Simulation summary

HSE predicts that tetragonal molybdenum monoboride (ε_[001] = +3%, uniaxial) has a computed band-gap energy of 0.00 eV. In the lab, unstrained MoB (α, I41/amd) shows a band gap of 0 eV (metallic, no gap).
r²SCAN gives rhombohedral Sn2Ge5Te7 (space group R-3m, no. 166) (ε_[0001] = -1%, uniaxial) (remark: doubtful: the gap is so narrow that the bands may be crossed or inverted) a computed band-gap energy of 0.04 eV.
HSE predicts that L12 Fe3Ga (space group Pm-3m) has a density of states N(E) averaged over approximately EF ± 0.2 eV of 0.351 states/eV per atom, a spin polarization near EF of -31.54 % and a highest spin magnetic moment among all atomic sites of 2.827 μ_B. When Fe3Ga (Fm-3m) is measured, the ordered moment is 2.5 μB (for Fe).
HSE predicts that tetragonal Eu4Sb2O (space group I4/mmm, no. 139) (+0.8% isotropic strain within the (001) plane) has a computed band-gap energy of 0.00 eV.
DFT-LDA gives hexagonal AuRhSe2 (space group P63/mmc, no. 194) a cell volume per atom of 21.1 Å³ per atom.
PET-OMAD-S (machine-learned potential) predicts that tetragonal ordered Cd0.2Hg0.8S (space group I-4, no. 82) has a cell volume per atom of 25.2 Å³ per atom.
r²SCAN gives brannerite-type zinc metavanadate (ε_[001] = +2%, uniaxial) an average Poisson strain of 0.004 %.
TM gives monoclinic VTi5C6 (space group C2/m, no. 12) a density of states N(E) averaged over approximately EF ± 0.4 eV of 0.254 states/eV per atom.
PBEsol+DMFT gives rhombohedral V2CAs2 (space group R-3m, no. 166) (-1.5% isotropic strain within the (0001) plane) a computed band-gap energy of 0.00 eV.
PET-OMat-S (machine-learned potential) gives rhombohedral Be3ZnSTe3 (space group R3m, no. 160) an elastic stiffness c44 of 32.59 GPa, a Poisson's ratio (Voigt–Reuss–Hill average) of 0.238, a polycrystalline longitudinal sound velocity of 4.688 km/s, a transverse sound velocity vt of the polycrystalline aggregate of 2.747 km/s and an elastic Debye temperature θD of 323.4 K.
SCAN+rVV10 predicts that monoclinic barium ruthenate (space group P21/m, no. 11) has a computed band-gap energy of 0.78 eV.
HSE predicts that hexagonal LaNiGe (space group P63/mmc, no. 194) (remark: doubtful: it includes the strain energy of another functional's geometry) has a heat of formation of -0.77 eV atom⁻¹.
GGA-PBEsol predicts that rhombohedral LiIrPb2O6 (space group R3, no. 146) has a cell volume per atom of 12.5 Å³ per atom.
GGA-PBEsol gives cubic aluminum phosphide (space group F-43m, no. 216) (keeping the AlAs lattice) (remark: without LO-TO splitting) a maximum zone-center phonon frequency (no LO-TO splitting) of 379 cm-1. As measured, unstrained AlP (zincblende, F-43m) has a zone-centre TO phonon of 54.5 meV, or 440 cm⁻¹.
v2-sregTM predicts that trigonal Fe5Sn (space group P-3m1, no. 164) (-4.5% isotropic strain within the (0001) plane) has a magnetization M of 1.84 μB per atom.
PET-OMAD-S (machine-learned potential) predicts that monoclinic SnSi6CGe6 (space group Cm, no. 8) has a minimum optical phonon frequency ω_min at the Γ point (imaginary modes negative) of 47.95 cm-1.
SevenNet-0 (machine-learned potential) predicts that RbKNaAgF6 (space group F-43m) (remark: without LO-TO splitting) has a maximum zone-center phonon frequency (no LO-TO splitting) of 459 cm-1.
GGA-PBEsol predicts that triclinic KCdFBrCl (space group P1, no. 1) (remark: doubtful) has a hole effective mass (harmonic mean over directions) of 3.411 m_0.
HSE12s+SOC predicts that HfNb3C2P2 (space group P3m1) has a computed band-gap energy of 0.00 eV.
optPBE-vdW gives monoclinic C13H9BrN2O2S (space group P21/c, no. 14) (remark: doubtful) a hole effective mass (harmonic mean over directions) of 6.287 m_0.
r2SCAN+rVV10 predicts that monoclinic TaSn2PtS8 (space group P2/m, no. 10) (+1% isotropic strain within the (001) plane) has a computed band-gap energy of 0.00 eV.
rev-vdW-DF2 gives SnZr2Te3Se3 (space group P3m1) a heat of formation of -0.81 eV atom⁻¹.
r²SCAN predicts that orthorhombic Mo3Ru3AgAl (space group Pmm2, no. 25) has a heat of formation of 0.17 eV atom⁻¹.
HSEsol predicts that cubic LaHf (space group Pm-3m, no. 221) has a computed band-gap energy of 0.00 eV.
rSCAN gives monoclinic Mo3Se2S2 (space group C2/m, no. 12) (remark: doubtful: it includes the strain energy of another functional's geometry) a heat of formation of -0.62 eV atom⁻¹.
r²SCAN predicts that cubic La3CdO (space group Pm-3m, no. 221) (keeping the La3ZnO lattice) has a density of states N(E) averaged over approximately EF ± 0.2 eV of 0.649 states/eV per atom.
GGA-PBEsol gives triclinic Hg3STe2 (space group P1, no. 1) a hole effective mass (harmonic mean over directions) of 0.779 m_0.
rigid-ion Morse (force field) predicts that tetragonal BaCu2O2 (space group I41/amd, no. 141) (+2% isotropic strain within the (001) plane) (remark: doubtful: it relaxed to a cell whose proportions differ from the given one's by over 8%) has a cell volume per atom of 16.5 Å³ per atom. In experiments on unstrained BaCu2O2 (I41/amd), the volume is 16.48 Å³/atom (diffraction).
PET-OMat-S (machine-learned potential) predicts that tetragonal Mg2Sc2Co (space group I4/mmm, no. 139) has a heat of formation of -0.19 eV atom⁻¹.
DFT-LDA gives MgPb2SSe2 (space group Cmc21) (on the lattice of MgCd2SSe2) a computed band-gap energy of 0.00 eV.
rev-vdW-DF2 gives orthorhombic germanium monoxide (space group Pnma, no. 62) a compression modulus of 29 GPa.
rVV10+SOC gives VCrB4 (space group Pmma) (on the lattice of VWB4) a computed band-gap energy of 0.00 eV.